Calculated properties

With DFT (LDA), we obtain for the (010) surface of InAu2SnBi (C2/m) (6.7 Å film) a theoretical band gap of 0.00 eV. Calculations on a S-for-N substitution (site 4 of 7) in Al₃Sc₄N₇ (No. 8) (substitution level 1/21) with DFT-r2SCAN yield a lattice constant a of 10.22 angstrom, a cell length b of 3.083 angstrom, a c lattice constant of 9.291 angstrom, an average distance from the dopant site to its 6 nearest neighbors of 2.382 angstrom and a volume change per atom of 2.852 %. Calculations on Pb2TaRuO6 (R-3) with DFT-PBEsol yield a magnetic moment of 0.10 μ_B/atom. Calculations on the TaNa₂RbSe₄ (100) surface (No. 121) (7.5 Å thick film) with DFT-r2SCAN yield an ionization potential of 6.02 eV. With DFT (LDA), we obtain for a neutral Mg vacancy in FrLiMgTe2 (I-4m2) (25-atom cell, from the pure elements) (remark: doubtful: it includes the strain energy of another functional's geometry) a formation enthalpy of 4.12 eV. With DFT-r2SCAN, we obtain for a Ge-for-Sn substitution in Sn₂NiY₆ (No. 189) (substitution level 1/6) a lattice constant a of 8.439 angstrom, a c lattice constant of 3.934 angstrom, an average distance from the dopant site to its 11 nearest neighbors of 3.323 angstrom and a volume change per atom of -1.359 %. With DFT-HSE06, we obtain for a Ti-for-Sr substitution in Cu₂SrO₂ (No. 141) (substitution level 1/6) a theoretical energy gap between occupied and unoccupied states of 0.865 eV. Calculations on the Ga₅N₂PAs₂ (112̄0) surface (No. 160) (3.6 Å thick film) with DFT-HSE06 yield a theoretical band gap of 2.82 eV. With DFT-r2SCAN, we obtain for UK₂O₄ (No. 139) a heat of formation of -2.85 eV/atom. In experiments on it, the formation enthalpy is -1920 kJ/mol (298.15 K, solution calorimetry). Calculations on a neutral In monovacancy (site 1 of 2) in HfIn₂MgO₆ (No. 146) (supercell size: 40 atoms) with mTASK yield a net spin magnetisation per cell of 3 μ_B and a maximum local spin moment of 0.661 μ_B. Calculations on Ga substituting for Fe in FeIrO4 (I41md) (1 in 4) with vdW-DF-cx yield a mean density of states in a window of roughly ±0.4 eV centred on E_F of 0.525 states/eV per atom, a DOS spin polarization near E_F of -13.70 %, a net spin magnetisation per cell of 1.227 μ_B and a maximum local spin moment of 1.309 μ_B. With DFT-PBEsol, we obtain for Bi substituting for Se in stannite Cu2HgSnSe4 (I-42m) (1 in 16) a theoretical energy gap between occupied and unoccupied states of 0.000 eV.